Computed values

We ran rev-vdW-DF2 on Bi4Pr5Te (I4/m) and found that its volume is 34.1 Å³ per atom. When CuTi2 (I4/mmm) is calculated with DFT-r2SCAN, the shear modulus is 60.5 GPa and the Young's modulus is 158 GPa. When NaP (P212121) is calculated with HSE06 with spin-orbit coupling, the spin splitting at the conduction edge in HSE06 is 0.000 meV, the band gap with spin-orbit coupling in HSE06 is 1.59 eV, the spin splitting at the valence edge in HSE06 is 3 meV, the linear coefficient of the conduction edge's spin splitting in HSE06 is 0.02 eV Å, the excess of the least direct gap over the band gap with spin-orbit coupling in HSE06 is 0.04 eV and the valley splitting of the valence edge in HSE06 is 0.000 meV. When GeSe2 (Fdd2) is calculated with r²SCAN+rVV10, the net magnetic moment is 0.00 μB per atom. When GeS2Se2Sr2 (Ama2) is calculated with a model fitted to full electron-phonon transport (PBEsol, on bands fitted to HSE06's, with spin-orbit coupling), the best power factor with holes, as a mean over directions, by a model fitted to full matrix elements is 3.9 μW/(cm K²) and the best power factor with electrons, as a mean over directions, by a model fitted to full matrix elements is 2.4 μW/(cm K²). When rock-salt HfC (Fm-3m) is calculated with DFT-r2SCAN, the root-mean-square Fermi velocity is 7.52 10⁵ m/s, the plasma frequency along a is 3.70 eV, the plasma frequency along b is 3.70 eV and the plasma frequency along c is 3.70 eV. We ran DFT-r2SCAN on 9M-BaIrO3 and found that its volume is 14.0 Å³ per atom. Experimentally, BaIrO3 (Pm-3m) has a volume of 13.79 Å³/atom (diffraction). We ran DFT-r2SCAN on CaSrZn (Pnma) and found that its density is 3.13 g/cm³, its energy above competing phases is 39 meV/atom, its cohesive energy is 1.91 eV/atom and its states at Fermi level is 0.94 per eV per atom. When Ni3Sb4Y3 (I-43d) is calculated with r²SCAN+rVV10, the volume is 21.0 Å³ per atom. When hexagonal BMg3N3 is calculated with phonons at Γ and the response to a field (r²SCAN), the static permittivity, as AMSET was given it is 8.7 and the polar phonon's effective energy is 67 meV. When C3SiZr4 (P63/mmc) (compare: mixture) is calculated with RPBE, the volume in RPBE is 14.91 Å³ per atom and the formation energy in RPBE is -0.805 eV per atom. When Sn5SbTe4 (I4/mmm) is calculated with r²SCAN, for the best-conducting or the mean polarisation (remark: above a zero of ε1 at 0.40 eV that is too damped to count), the energy of the lowest plasmon for the best-conducting or the mean polarisation is 14.75 eV.